r²SCAN predicts that a substitutional vanadium impurity (14-fold site) in cubic Cr (chromium metal) in Pm-3n, #223 (1 out of 32) has a cell length a of 4.515 Å, an avg. dopant–NN distance (14 neighbors) of 2.635 Å and a change in average atomic volume of 0.433 %. PBEsol predicts that orthorhombic intermetallic Co4Ni5Pt in Amm2, #38 (remark: doubtful: it relaxed to a cell whose proportions differ from the given one's by over 8%) has a density of states N(E) averaged over approximately EF ± 0.4 eV of 1.163 states/eV per atom, a spin polarization P close to the Fermi level of -62.83 %, a Voigt–Reuss–Hill shear modulus of 118.0 GPa, a modulus of elasticity (Hill average) of 303.8 GPa, a largest local magnetic moment (spin contribution) of 1.753 μB and an enthalpy of mixing ΔH_mix from the I4/mmm end members Co2Pt3 and Co2Ni3 of -1.980 meV atom⁻¹. vdW-DF3-opt1 gives a neutral interstitial H atom in cubic intermetallic Ni4CuIn in F-43m, #216 (calculated in a cell of 24 atoms) (remark: not the ground state; doubtful) a density of states N(E) averaged over approximately EF ± 0.4 eV of 0.932 states/eV per atom. r²SCAN gives neutral antisite Al on the Ni sublattice (next to 3 Al and 9 Ni) in trigonal NiAl (nickel monoaluminide) in P-3m1, #164 (aluminum-rich, 54 atoms/cell) (remark: doubtful: the cells may be in different spin or electronic states, so their differences needn't come from the stated change) a defect formation energy of -1.7 eV. PBEsol predicts that the (11-20) surface of Th2N2Se in P-3m1 (4.0 Å film) has an ionization potential (IP) of 4.1 eV. HSE06 predicts that a neutral Te vacancy (5-fold site) in orthorhombic barium calcium zinc telluride BaCaZnTe3 in Cmcm, #63 (calculated in a cell of 36 atoms) has a maximum host-atom displacement of 0.792 Å. PBEsol gives monoclinic intermetallic Ni5Cu6 in C2/m, #12 a ΔHf of 0.0 eV per atom. PBEsol predicts that a Si substitutional on Ge in orthorhombic Na2Ga2GeS6 in Fdd2, #43 (1 out of 4) has a calculated width of the largest electronic gap close to EF of 2.704 eV and a calculated E_gap (HOMO-LUMO) of 2.704 eV. Experimentally, undoped Na2Ga2GeS6 (Fdd2) has a band gap of 3.1 eV. BEEF-vdW gives a Mo substitutional on W in tetragonal cobalt tungsten silicide Co2WSi2 in I4/mmm, #139 (1 out of 5) a density of states N(E) averaged over approximately EF ± 0.4 eV of 0.729 states/eV per atom. TM predicts that monoclinic intermetallic HfTiZr8In2 in C2/m, #12 (remark: doubtful: it includes the strain energy of another functional's geometry) has a ΔHf of -0.1 eV per atom. SCAN+rVV10 gives orthorhombic sodium plutonium oxide Na3PuO4 in Fmmm, #69 a largest local magnetic moment (spin contribution) of 3.323 μB. HSE06 gives neutral antisite Au on the In sublattice (13-fold site) in trigonal intermetallic Ni6AuAg3In2 in P3m1, #156 (relative to the pure elements, supercell of 36 atoms) (remark: doubtful: it includes the strain energy of another functional's geometry) a defect formation energy of 0.7 eV.